Within PET-OMAD-S (machine-learned potential), tetragonal Ag4Nb (I4/m) ((001) plane strained biaxially by -3%) (remark: without LO-TO splitting) is found to have a highest Γ-point phonon frequency of 197 cm^-1.

Within DFT (PBEsol), CsPdO6Br (P312) (on the lattice of CsPdO6I) (remark: without LO-TO splitting) is found to have a highest Γ-point phonon frequency of 627 cm^-1.

Within r2SCAN meta-GGA, cubic CdHgLaSc (F-43m) (remark: without LO-TO splitting) is found to have a highest Γ-point phonon frequency of 139 cm^-1.

BaNbBiO6 (P312) was studied in r2SCAN+D3(BJ)-ATM (remark: without LO-TO splitting), where its highest Γ-point phonon frequency equals 692 cm^-1.

RbNaAuBi (Ama2) was studied in r2SCAN meta-GGA (remark: without LO-TO splitting), where its highest Γ-point phonon frequency equals 151 cm^-1.

Within SevenNet-l3i5 (machine-learned potential), RbKTl2In4Te4 (C2/m) (remark: without LO-TO splitting) is found to have a highest Γ-point phonon frequency of 91 cm^-1.

monoclinic Al2As3Ga2Sb (C2) was studied in HISS (remark: without LO-TO splitting), where its highest Γ-point phonon frequency equals 366 cm^-1.

hexagonal Li3P was studied in DFT (PBEsol) (remark: without LO-TO splitting), where its highest Γ-point phonon frequency equals 492 cm^-1.

Within r2SCAN meta-GGA, orthorhombic CrCu5 (Cmmm) (remark: not the ground state; without LO-TO splitting) is found to have a highest Γ-point phonon frequency of 265 cm^-1.

orthorhombic GeSi (Amm2) (+1.5% shear, axes [100] and [001]) was studied in HSE06 hybrid DFT (remark: without LO-TO splitting), where its highest Γ-point phonon frequency equals 487 cm^-1. Experimentally, Si0.5Ge0.5 (diamond-type random alloy, Fd-3m) has a highest zone-centre phonon of 490 cm⁻¹ (film, 300 K, Raman scattering).

monoclinic O4ScV (P2/c) was studied in PET-MAD-S 1.6+D3(BJ) (machine-learned potential) (remark: without LO-TO splitting), where its highest Γ-point phonon frequency equals 844 cm^-1. In the lab, O4ScV (I41/a) shows a highest zone-centre phonon of 826.1 cm⁻¹ (powder, Raman).

Cd4S3Te (Cm) was studied in r2SCAN meta-GGA (remark: without LO-TO splitting), where its highest Γ-point phonon frequency equals 278 cm^-1.